Simulation summary

Measurements on MoSe2 (monolayer, P63/mmc) find a highest zone-centre phonon of 355.1 cm⁻¹ (monolayer, 4 K, near-resonant Raman). At the DFT-LDA level, 3R-MoSe₂ (+1% axial strain in the [11̄00] direction) (remark: without LO-TO splitting) shows a highest optical phonon frequency at Γ of 346 cm-1.

According to HSE03, HfPdCuIn [F-43m] has a frequency of the lowest Γ-point optical mode (negative values denote imaginary frequencies) of 113.2 cm-1.

According to optB88-vdW, Be₃Se₄Zn [P4̄3m, cubic] (at 7.5 gigapascals) (remark: without LO-TO splitting) has a highest optical phonon frequency at Γ of 591 cm-1.

According to DFT (PBEsol), InGa4PAs4 [R3m] (at 1 GPa) has a mean atomic volume of 22.9 Å³/atom.

According to HSE06+D3, AgAuN₄Te₂ [P1̄, triclinic] (+1.5% uniaxial deformation along [010], cell otherwise fixed) has a frequency of the lowest Γ-point optical mode (negative values denote imaginary frequencies) of 30.93 cm-1.

According to PET-MAD-S 1.6 (machine-learned potential), In₆Ir [P4/mmm, tetragonal] (-3% isotropic strain within the (110) plane) has a mean atomic volume of 23.2 Å³/atom.

According to CHGNet 0.3.0 (machine-learned potential), ilmenite-type LiNbO₃ [R3̄, rhombohedral] has a frequency of the lowest Γ-point optical mode (negative values denote imaginary frequencies) of 135.4 cm-1.

According to DFT (r2SCAN), ordered CaS₀.₂Se₀.₈ [Immm, orthorhombic] has a mean atomic volume of 25.5 Å³/atom.

According to rVV10, HgPbS₂ [P4̄m2, tetragonal] has a mean atomic volume of 31.8 Å³/atom.

According to hybrid DFT (HSE06), La2AgSi [Pmmm] has a mean atomic volume of 26.6 Å³/atom.

According to DFT (PBEsol), BaO₈SSeSr [P3m1, trigonal] (-0.5% isotropic strain within the (101̄0) plane) has a total energy per atom referenced to zero strain of -0.454 meV per atom and a mean biaxial stress (tension positive) of -0.239 GPa.

According to rev-vdW-DF2, Ge₃S₂Se₆Sn [Pm, monoclinic] has a density of states N(E) averaged over approximately EF ± 0.4 eV of 0.376 states/eV per atom and a mixing enthalpy with respect to Pmn21 Sn₂SSe₃ and Pmn21 Ge₂SSe₃ of 19.50 meV per atom.

According to DFT (r2SCAN), LiSScTe [P3m1, trigonal] has a mean atomic volume of 24.0 Å³/atom.

According to DFT-LDA, AlCdPSe [R3m, rhombohedral] has an electron effective mass m* of 0.12 m_0.

At the DFT (PBEsol) level, RbKZnSn [P21/m] (+1.2% biaxial strain in the (001) plane) shows a total energy per atom referenced to zero strain of 0.450 meV per atom and a mean biaxial stress (tension positive) of 0.165 GPa.

At the DFT (r2SCAN) level, HgMn₃Se₃Te [P3m1, trigonal] (remark: not the ground state) shows a frequency of the lowest Γ-point optical mode (negative values denote imaginary frequencies) of 21.69 cm-1.

According to DFT (PBEsol), C₂La₂Ni [I4/mmm, tetragonal] has a frequency of the lowest Γ-point optical mode (negative values denote imaginary frequencies) of 74.47 cm-1.

At the DFT (PBEsol) level, NaLi2VS2Se2 [Cmm2] shows a static dielectric constant κ of 4.4.

At the AFQMC level, AlHRbSb [P3m1, trigonal] shows an atomization energy per atom of 2.848 eV/atom.

At the HSE06+D3(BJ) level, HfPt₃S₈ [P3̄m1, trigonal] (+3% equibiaxial strain in (0001), other strain components zero) (remark: without LO-TO splitting) shows a highest optical phonon frequency at Γ of 352 cm-1.

According to LAK, NbW₃ [Immm, orthorhombic] has a formation energy per atom of -0.02 eV/atom.

At the DFT-LDA level, AuBa₂P [Fm3̄m, cubic] shows a formation energy per atom of -0.90 eV/atom.

According to r2SCAN+D3(BJ), BiSb₃SeTe₅ [Pm, monoclinic] (lattice fixed to that of InSb₃SeTe₅) has a calculated Eg (direct) of 0.217 eV.

According to DFT (r2SCAN), InLi₂Pd [F4̄3m, cubic] has a density of states N(E) averaged over approximately EF ± 0.2 eV of 0.358 states/eV per atom and a mean carrier speed at the Fermi energy of 9.251 10⁵ m/s.